We ran MACE-MPA-0 (machine-learned potential) on NbRe in Cmmm and found that its formation energy is -0.14 eV/atom.
We ran DFT (r2SCAN) on Ca6In2O in Fm-3m (ε_biax = +2% in the (110) plane) and found that its volume is 28.2 Å³/atom.
We ran DFT (r2SCAN) on Cs3NbO4 in I-42m (cell parameters taken from Rb3NbO4) and found that its calculated band gap is 4.01 eV.
We ran hybrid DFT (HSE06) on HfIrNi in Cmcm and found that its formation energy is -0.71 eV/atom.
We ran mTASK on a sheet of WMoS3Se and found that its hole mass (harmonic mean over directions) is 0.438 m_e.
When TaPd in P4/nmm (+2% strain along [100], no Poisson relaxation) is calculated with WC, the density of states within about 0.2 eV of the Fermi level is 0.576 states/eV per atom and the mean Fermi velocity is 4.331 10⁵ m/s.
When Sn3P4 in P-43m (+1.6% biaxial strain in the (111) plane) is calculated with DFT (r2SCAN), the onset of strong absorption (10 per μm) is 1.724 eV, the reflectance at 589 nm is 40.00 %, the refractive index at 589 nm is 4.145, the extinction coefficient at 589 nm is 1.078, the refractive index at 193 nm is 1.160 and the extinction coefficient at 193 nm is 2.535.
When CdBi2O6 in P-31m is calculated with LAK, the calculated smallest direct gap is 0.437 eV.
We ran DFT (r2SCAN) on La2Y2PtCu3 in Cm and found that its density of states within about 0.4 eV of the Fermi level is 0.810 states/eV per atom and its energy relative to the Pmm2 order with 75% unlike pairs is -1.561 meV/atom.
We ran hybrid DFT (HSE06) on WFeRu6 in P4/mmm (remark: not the ground state) and found that its density of states within about 0.4 eV of the Fermi level is 0.680 states/eV per atom, its spin polarisation near the Fermi level is -17.54 % and its largest spin moment on one atom is 3.561 μB.
When TiSn2S4Se2 in P-3m1 is calculated with B3PW91, the calculated band gap is 1.53 eV.
When RbCrTe2 in C2/c is calculated with DFT (PBEsol) (remark: doubtful: it relaxed to a cell whose proportions differ from the given one's by over 8%), the net magnetic moment is 0.00 μB/atom.
When Ru2Co5 in R-3m is calculated with DFT (r2SCAN), the density of states within about 0.2 eV of the Fermi level is 0.932 states/eV per atom, the spin polarisation near the Fermi level is -43.66 % and the largest spin moment on one atom is 1.981 μB.
When ordered ZnSn0.5Si0.5O3 in R3 is calculated with DFT (PBEsol), the hole mass (harmonic mean over directions) is 2.333 m_e, the shear modulus (Hill average) is 101.9 GPa, the Young's modulus (Hill average) is 264.3 GPa, the elastic constant C11 is 397.6 GPa and the elastic constant C12 is 170.1 GPa.
We ran hybrid DFT (HSE06) on Au2PbGa2 in P63/mmc (remark: doubtful) and found that its elastic Debye temperature is 156.7 K.
When ordered TiSe2.5S0.5 in Pm is calculated with HSEsol, the calculated band gap is 0.52 eV.
We ran DFT (LDA) on TiFe4In in F-43m (ε_biax = +2.4% in the (111) plane) (remark: doubtful) and found that its volume is 12.6 Å³/atom.
When Co3Ni3GeSi5 in Pmm2 (-1.5% biaxial strain in the (001) plane) is calculated with DFT (LDA), the net magnetic moment is 0.08 μB/atom.
We ran DFT (PBEsol) on an isolated sheet of NbSnSe4 and found that its work function is 5.35 eV.
We ran SOGGA on VCu3 in Pm-3m and found that its volume is 12.2 Å³/atom.
When CuAsN2 in P1 is calculated with PET-MAD-S 1.6 (machine-learned potential), the bulk modulus is 118 GPa.
As measured, N2 (Pa-3) has an optical gap of 8.5 eV (film, 6 K, VUV absorption). When alpha-nitrogen (N) (initial structure: P213) is calculated with evGW@r2SCAN, the calculated smallest direct gap is 15.27 eV.
When Fe3Au8 in C2/m (ferromagnetic configuration) is calculated with DFT (PBEsol), the calculated band gap is 0.00 eV.
When LaIn2BiSe4 in P2/m (ε_biax = -1.2% in the (010) plane) is calculated with MACE-MPA-0 (machine-learned potential), the volume is 31.0 Å³/atom.